Calculated properties

When KInH2 [Cmcm] is calculated with HSE06, the highest Gamma-point phonon wavenumber of the calculated cell is 1498 cm^-1. We ran optB88-vdW on Ca6SeSTe4 [C2/m, No. 12] (remark: doubtful) and found that its electron effective mass m* is 0.38 m_e. When Ti5Ni3 [P4/mmm] is calculated with PBEsol, the mean atomic volume is 14 Å^3/atom. We ran HSE06 on RbTaSI$_3$Cl [P1] and found that its theoretical E$_g$ is 2.2 eV. We ran r2SCAN on KLiHgF$_6$ [P312] and found that its min. optical phonon freq. at Γ (imag. as negative) is -151.3 cm^-1. We ran PBEsol on Hf$_2$PdPt$_3$ [P4mm] (with the lattice vectors of Hf$_2$PdAu$_3$) and found that its average DOS within approximately ±0.2 eV of the Fermi level is 0.572 states/eV per atom, its ħω_p (directional average) is 4.185 eV, its ħω_p,ab is 4.529 eV, its c-axis Drude plasma frequency is 3.394 eV, its mean ρ$_0$ × λ over crystal directions is 13.71 10⁻¹⁶ Ω m² and its ρλ figure of merit for basal-plane transport is 12.14 10⁻¹⁶ Ω m². We ran PBEsol on Zr3RhIn3Ge2 [P-62m] and found that its mean atomic volume is 19 Å^3/atom. We ran r²SCAN+SOC on VIr [Pmma] and found that its average DOS within approximately ±0.2 eV of the Fermi level is 1.292 states/eV per atom and its Fermi velocity averaged over the Fermi surface is 2.745 10⁵ m/s. We ran optB88-vdW on HfSeH$_2$ [R-3m] (ε$_{biax}$ = -3% in the (0001) plane, all other strains zero) and found that its theoretical direct band gap is 0.882 eV. When Pb$_2$HgSnS$_4$ [Pmm2] is calculated with PBEsol, the average DOS within approximately ±0.4 eV of the Fermi level is 0.163 states/eV per atom. We ran PBEsol on GaB2N2P [I-4m2] (at 3 GPa) (remark: without LO-TO splitting) and found that its ω$_{max}$(Γ) is 938 cm^-1. We ran PBEsol on Ca2AlNO2 [Cmc21] (remark: without LO-TO splitting) and found that its ω$_{max}$(Γ) is 792 cm^-1. We ran MACE-MPA-0 (machine-learned potential) on CoPdCu [Imm2] and found that its bulk modulus is 153 GPa. When In2Ga2AsP3 [Pm] is calculated with HISS, the theoretical E$_g$ is 2.0 eV. We ran PBEsol on Nb$_4$AuGaC$_2$ [P-6m2] and found that its bulk resistivity at room temperature is 24 μΩ·cm. We ran PBEsol on Ni$_2$AuCu [C2/m] (remark: doubtful) and found that its average DOS within approximately ±0.4 eV of the Fermi level is 1.214 states/eV per atom. We ran optB86b-vdW on Ag$_2$Au$_3$Zn [P4/mmm] and found that its formation energy from the elements is -0.1 eV per atom. When CoRhAs$_2$ [Pmn2$_1$] is calculated with PET-OMat-S (machine-learned potential), the transverse sound velocity v$_t$ of the polycrystalline aggregate is 2.623 km/s and the elastic-constant Debye temperature T$_D$ is 356.2 K. We ran WC on tetragonal zircon BVO [I4$_1$/amd] (under uniaxial strain of +3% in the [001] direction) and found that its theoretical direct band gap is 2.425 eV. We ran HSE06 on Cs$_2$TlInTe$_2$ [Pm] (1/1 SL) and found that its theoretical E$_g$ is 1.8 eV. When CdLaAuGa [F-43m] is calculated with r2SCAN, the mean atomic volume is 23 Å^3/atom. When ordered BeS$_{0.5}$Se$_{0.5}$ [I-42d] (under 12 GPa pressure) is calculated with PBEsol (remark: without LO-TO splitting), the ω$_{max}$(Γ) is 710 cm^-1. We ran HSE03 on ordered Cd$_{0.4}$Zn$_{0.6}$O [I-4m2] and found that its theoretical direct band gap is 1.377 eV. Experimentally, Cd0.4Zn0.6O (alloy, wurtzite, P63mc) has an optical gap of 2.95 eV (direct, electrodeposited polycrystalline film, optical transmission). When Y$_2$AlSi$_2$ [Immm] (under biaxial strain of -1% in the (001) plane) is calculated with PBEsol, the mean atomic volume is 20 Å^3/atom. In the lab, unstrained Y2AlSi2 (Immm) shows a volume of 20.17 Å³/atom (diffraction). When ordered Al$_{0.4}$In$_{0.6}$N [Imm2] is calculated with PET-OMAD-S (machine-learned potential), the bulk modulus is 155 GPa. When Ga$_2$S$_2$Te [Cc] (under uniaxial strain of +3% in the [100] direction) is calculated with PBEsol (remark: without LO-TO splitting), the ω$_{max}$(Γ) is 374 cm^-1. When delafossite PdCoO2 [R-3m] (at 2.5 GPa) is calculated with r2SCAN (remark: doubtful: two programs disagree under PBEsol), the c-axis Drude plasma frequency is 0.256 eV and the ρ$_{0λ}$ along c is 5105 10⁻¹⁶ Ω m². In experiments on PdCoO2 (R-3m) at ambient pressure, the plasma energy is 0.285 eV (single crystal, along c, 295 K, polarized reflectance). When Ca$_3$Sn$_2$O$_7$ [Cmmm] is calculated with MACE-MPA-0 (machine-learned potential), the formation energy from the elements is -2.2 eV per atom. When AgBiSF$_2$ [Cmcm] is calculated with r2SCAN, the theoretical E$_g$ is 2.5 eV. When ordered Sr$_{0.5}$Ca$_{0.5}$O [I4$_1$/amd] (under uniaxial strain of -3% in the [110] direction) is calculated with r2SCAN, the static k value is 18. When LiICl$_2$ [P6$_3$/mmc] is calculated with WC, the mean atomic volume is 27 Å^3/atom. We ran BEEF-vdW on Ag$_3$TaS$_3$Te [R3m] and found that its formation energy from the elements is -0.5 eV per atom.